Calculated properties

## Y2Be2FeSi2O10 (P21/c)
r2SCAN meta-GGA results
volume: 10 Å3/atom

## La2CoSb4 (lanthanum cobalt antimonide) (P-4m2)
r2SCAN meta-GGA results
volume: 28 Å3/atom

## CsCl-type ScAu
r2SCAN+rVV10 results
volume: 19 Å3/atom
lab value: volume = 19.14 Å³/atom (diffraction)

## NaCo3O6 (sodium cobalt oxide) (C2)
r2SCAN+U results
volume: 11 Å3/atom

## Sr2OTe (P4/nmm)
r2SCAN meta-GGA results
volume: 31 Å3/atom

## MgHf(SO4)3 (R3c)
r2SCAN meta-GGA results
volume: 14 Å3/atom

## Zn2TeSe (P-4m2)
HSE06+D3 results
volume: 25 Å3/atom

## NaGdI4 (sodium gadolinium iodide) (P2/c)
r2SCAN meta-GGA results
volume: 42 Å3/atom